Calculated properties

compound & symmetry & case & experiment & functional & remark & result \\
\hline
2H-SiC & P63mc & started as wurtzite & SiC (6H, P63mc): Knoop hardness 2480 kgf/mm²; SiC (phase not stated): longitudinal speed of sound 11.94 km/s (ceramic, sintered, 3.16 g/cm3), transverse speed of sound 7.57 km/s (typical polycrystalline ceramic, density 3.16 g/cm3); SiC (α, P63mc): Poisson's ratio 0.14 (ceramic, sintered) & PET-OMat-S (machine-learned potential) & - & elastic constant C$_{44}$ 152.7 GPa; energy relative to the P63mc phase 4.26 meV atom⁻¹; polycrystalline Poisson's ratio ν (Hill average) 0.156; empirically estimated Vickers hardness 28.15 GPa; aggregate compressional wave velocity V$_P$ 12.01 km s⁻¹; transverse elastic wave velocity in the polycrystal 7.668 km s⁻¹ \\
TiHfSiN & R3m & - & - & PET-MAD-S 1.6 (machine-learned potential) & - & elastic constant C$_{44}$ 93.94 GPa; polycrystalline Poisson's ratio ν (Hill average) 0.262; aggregate compressional wave velocity V$_P$ 5.956 km s⁻¹; transverse elastic wave velocity in the polycrystal 3.381 km s⁻¹; θ$_D$ from the mean sound velocity 466.7 K \\
trigonal HgZn$_3$S$_3$Se & #156 & - & - & MACE-MPA-0 (machine-learned potential) & - & elastic constant C$_{44}$ 21.58 GPa \\
rhombohedral Fe$_3$TeO$_6$ & #146 & - & - & PET-OMat-S (machine-learned potential) & - & elastic constant C$_{44}$ 45.04 GPa; polycrystalline Poisson's ratio ν (Hill average) 0.316; aggregate compressional wave velocity V$_P$ 5.800 km s⁻¹; transverse elastic wave velocity in the polycrystal 3.007 km s⁻¹; θ$_D$ from the mean sound velocity 440.5 K \\
trigonal Mn$_5$HgTe$_6$ & #156 & - & - & MACE-MPA-0 (machine-learned potential) & - & elastic constant C$_{44}$ 10.95 GPa \\
trigonal Al$_5$BSb$_6$ & #156 & - & - & MACE-MPA-0 (machine-learned potential) & - & elastic constant C$_{44}$ 22.38 GPa; polycrystalline Poisson's ratio ν (Hill average) 0.311; empirically estimated Vickers hardness 3.756 GPa; aggregate compressional wave velocity V$_P$ 4.579 km s⁻¹; transverse elastic wave velocity in the polycrystal 2.398 km s⁻¹; θ$_D$ from the mean sound velocity 262.9 K \\
trigonal TiSn$_2$S$_6$ & #164 & - & - & PET-OMat-S+D3(BJ) (machine-learned potential) & - & elastic constant C$_{44}$ 5.98 GPa; polycrystalline Poisson's ratio ν (Hill average) 0.279 \\
trigonal ZnPbPAs & #156 & same cell size and shape as ZnSnPAs & - & GGA-PBEsol & - & elastic constant C$_{44}$ 12.31 GPa \\
osbornite (TiN) & - & - & C44 170 GPa (cubic), Poisson's ratio 0.25, longitudinal speed of sound 9.4 km/s (Brillouin scattering), transverse speed of sound 5.72 km/s (Brillouin scattering), Debye temperature 636 K (B1, calorimetric, computed per mole of metal atoms, not per mole of all atoms, low-temperature specific heat) & GGA-PBE & - & elastic constant C$_{44}$ 159.3 GPa; polycrystalline Poisson's ratio ν (Hill average) 0.232; aggregate compressional wave velocity V$_P$ 9.904 km s⁻¹; transverse elastic wave velocity in the polycrystal 5.850 km s⁻¹; θ$_D$ from the mean sound velocity 907.8 K \\
tetragonal NiAgCu$_2$ & #123 & - & - & EAM (force field) & - & elastic constant C$_{44}$ 47.19 GPa; polycrystalline Poisson's ratio ν (Hill average) 0.403; aggregate compressional wave velocity V$_P$ 3.955 km s⁻¹; transverse elastic wave velocity in the polycrystal 1.597 km s⁻¹; θ$_D$ from the mean sound velocity 227.1 K \\
rhombohedral GdYAs$_2$ & #166 & - & - & PET-OMat-S (machine-learned potential) & - & elastic constant C$_{44}$ 58.19 GPa; polycrystalline Poisson's ratio ν (Hill average) 0.240; aggregate compressional wave velocity V$_P$ 4.443 km s⁻¹; transverse elastic wave velocity in the polycrystal 2.600 km s⁻¹; θ$_D$ from the mean sound velocity 292.6 K \\
Rh & Fm-3m & - & C44 184.1 GPa (single crystal, 300 K) & GGA-PBEsol & - & elastic constant C$_{44}$ 203.4 GPa \\
tetragonal SnGeSe$_2$ & #123 & - & - & GGA-PBEsol & doubtful & elastic constant C$_{44}$ 21.13 GPa; polycrystalline Poisson's ratio ν (Hill average) 0.246; aggregate compressional wave velocity V$_P$ 4.283 km s⁻¹; transverse elastic wave velocity in the polycrystal 2.485 km s⁻¹; θ$_D$ from the mean sound velocity 284.9 K \\
delta-NbN & - & same cell size and shape as HfN & unstrained NbN (Fm-3m): C44 117 GPa (295 K, neutron scattering), Poisson's ratio 0.26 (sound velocity), Debye temperature 363 K (calorimetric, heat capacity); unstrained NbN (hexagonal epsilon-NbN, P63/mmc): longitudinal speed of sound 8.77 km/s (ceramic, 300 K, ultrasonic interferometry), transverse speed of sound 4.91 km/s (ceramic, 300 K, ultrasonic interferometry) & r²SCAN & - & elastic constant C$_{44}$ 66.35 GPa; polycrystalline Poisson's ratio ν (Hill average) 0.313; aggregate compressional wave velocity V$_P$ 6.842 km s⁻¹; transverse elastic wave velocity in the polycrystal 3.573 km s⁻¹; θ$_D$ from the mean sound velocity 525.9 K \\
Mg2Cd2Zn3S7 & R3m & - & - & SevenNet-0+D3(BJ) (machine-learned potential) & - & elastic constant C$_{44}$ 18.39 GPa; polycrystalline Poisson's ratio ν (Hill average) 0.349; aggregate compressional wave velocity V$_P$ 4.969 km s⁻¹; transverse elastic wave velocity in the polycrystal 2.392 km s⁻¹; θ$_D$ from the mean sound velocity 286.5 K \\
WMoCo6 & P-6m2 & - & - & SevenNet-0 (machine-learned potential) & - & elastic constant C$_{44}$ 65.67 GPa \\
MgOsO3 & R-3 & - & - & SevenNet-l3i5 (machine-learned potential) & doubtful: it relaxed to a cell whose proportions differ from the given one's by over 8% & elastic constant C$_{44}$ 70.27 GPa; polycrystalline Poisson's ratio ν (Hill average) 0.382; aggregate compressional wave velocity V$_P$ 4.839 km s⁻¹; transverse elastic wave velocity in the polycrystal 2.115 km s⁻¹; θ$_D$ from the mean sound velocity 319.4 K \\
trigonal CdHgZn$_2$S$_4$ & #156 & - & - & PET-OMAD-S (machine-learned potential) & - & elastic constant C$_{44}$ 19.83 GPa \\
rhombohedral Al$_7$P$_6$As & #160 & - & - & PET-MAD-S 1.6 (machine-learned potential) & - & elastic constant C$_{44}$ 40.85 GPa; polycrystalline Poisson's ratio ν (Hill average) 0.253; empirically estimated Vickers hardness 6.982 GPa; aggregate compressional wave velocity V$_P$ 7.389 km s⁻¹; transverse elastic wave velocity in the polycrystal 4.251 km s⁻¹; θ$_D$ from the mean sound velocity 510.7 K \\
rhombohedral Co$_3$Pd & #166 & - & - & EAM (force field) & - & elastic constant C$_{44}$ 53.94 GPa; polycrystalline Poisson's ratio ν (Hill average) 0.349; aggregate compressional wave velocity V$_P$ 5.172 km s⁻¹; transverse elastic wave velocity in the polycrystal 2.492 km s⁻¹; θ$_D$ from the mean sound velocity 361.5 K \\
rhombohedral LuGaAl$_2$O$_6$ & #146 & - & - & SevenNet-l3i5 (machine-learned potential) & - & elastic constant C$_{44}$ 79.74 GPa; polycrystalline Poisson's ratio ν (Hill average) 0.297; aggregate compressional wave velocity V$_P$ 6.813 km s⁻¹; transverse elastic wave velocity in the polycrystal 3.664 km s⁻¹; θ$_D$ from the mean sound velocity 561.9 K \\
trigonal AuNiSn$_2$ & #156 & - & - & SevenNet-l3i5 (machine-learned potential) & - & elastic constant C$_{44}$ 25.16 GPa; polycrystalline Poisson's ratio ν (Hill average) 0.389; aggregate compressional wave velocity V$_P$ 3.438 km s⁻¹; transverse elastic wave velocity in the polycrystal 1.466 km s⁻¹; θ$_D$ from the mean sound velocity 180.8 K \\
rhombohedral LiAsO$_2$ & #166 & - & - & MACE-MPA-0 (machine-learned potential) & - & elastic constant C$_{44}$ 22.38 GPa; polycrystalline Poisson's ratio ν (Hill average) 0.371; aggregate compressional wave velocity V$_P$ 4.752 km s⁻¹; transverse elastic wave velocity in the polycrystal 2.152 km s⁻¹; θ$_D$ from the mean sound velocity 323.9 K \\
trigonal ScGaN$_2$ & #156 & same cell size and shape as InGaN$_2$ & - & PET-MAD-S 1.6 (machine-learned potential) & - & elastic constant C$_{44}$ 50.35 GPa; polycrystalline Poisson's ratio ν (Hill average) 0.293; aggregate compressional wave velocity V$_P$ 6.948 km s⁻¹; transverse elastic wave velocity in the polycrystal 3.762 km s⁻¹; θ$_D$ from the mean sound velocity 525.6 K \\
beta-Sn3N4 & P63/m & - & Sn3N4 (Fd-3m): nanoindentation hardness 13 GPa (polycrystal, load 0.003 N, nanoindentation) & MACE-MPA-0 (machine-learned potential) & - & elastic constant C$_{44}$ 27.86 GPa; polycrystalline Poisson's ratio ν (Hill average) 0.370; empirically estimated Vickers hardness 5.525 GPa; aggregate compressional wave velocity V$_P$ 5.562 km s⁻¹; transverse elastic wave velocity in the polycrystal 2.528 km s⁻¹; θ$_D$ from the mean sound velocity 329.5 K \\
tetragonal FePtNi$_6$ & #123 & - & - & EAM (force field) & - & elastic constant C$_{44}$ 116.4 GPa; polycrystalline Poisson's ratio ν (Hill average) 0.331; aggregate compressional wave velocity V$_P$ 5.006 km s⁻¹; transverse elastic wave velocity in the polycrystal 2.519 km s⁻¹; θ$_D$ from the mean sound velocity 376.0 K \\
trigonal NbSn$_2$O$_6$ & #164 & - & - & MACE-MPA-0 (machine-learned potential) & doubtful: it relaxed to a cell whose proportions differ from the given one's by over 8% & elastic constant C$_{44}$ 99.72 GPa \\
face-centered cubic Al & - & - & C44 28.5 GPa (fcc), Poisson's ratio 0.34 (face-centered cubic), longitudinal speed of sound 6.26 km/s (293 K, isotropic solid), transverse speed of sound 3.08 km/s (293 K, isotropic solid), Debye temperature 394 K (fcc, mean value) & GGA-PBE & - & elastic constant C$_{44}$ 30.73 GPa; polycrystalline Poisson's ratio ν (Hill average) 0.342; aggregate compressional wave velocity V$_P$ 6.520 km s⁻¹; transverse elastic wave velocity in the polycrystal 3.199 km s⁻¹; θ$_D$ from the mean sound velocity 420.4 K \\
Zn2HgS2Se & P3m1 & - & - & MACE-MPA-0 (machine-learned potential) & - & elastic constant C$_{44}$ 17.25 GPa; polycrystalline Poisson's ratio ν (Hill average) 0.332; aggregate compressional wave velocity V$_P$ 3.811 km s⁻¹; transverse elastic wave velocity in the polycrystal 1.913 km s⁻¹; θ$_D$ from the mean sound velocity 223.4 K \\
Zn2SSe & P3m1 & - & - & PET-OMat-S (machine-learned potential) & - & elastic constant C$_{44}$ 25.25 GPa; polycrystalline Poisson's ratio ν (Hill average) 0.295; aggregate compressional wave velocity V$_P$ 4.699 km s⁻¹; transverse elastic wave velocity in the polycrystal 2.532 km s⁻¹; θ$_D$ from the mean sound velocity 300.7 K \\
trigonal ScGa$_3$O$_6$ & #164 & - & - & MACE-MPA-0 (machine-learned potential) & - & elastic constant C$_{44}$ 97.41 GPa; polycrystalline Poisson's ratio ν (Hill average) 0.310; aggregate compressional wave velocity V$_P$ 7.202 km s⁻¹; transverse elastic wave velocity in the polycrystal 3.780 km s⁻¹; θ$_D$ from the mean sound velocity 565.9 K \\
tetragonal MoCrN & #129 & - & - & MACE-MPA-0 (machine-learned potential) & - & elastic constant C$_{44}$ 65.81 GPa; polycrystalline Poisson's ratio ν (Hill average) 0.351; aggregate compressional wave velocity V$_P$ 6.869 km s⁻¹; transverse elastic wave velocity in the polycrystal 3.293 km s⁻¹; θ$_D$ from the mean sound velocity 498.2 K \\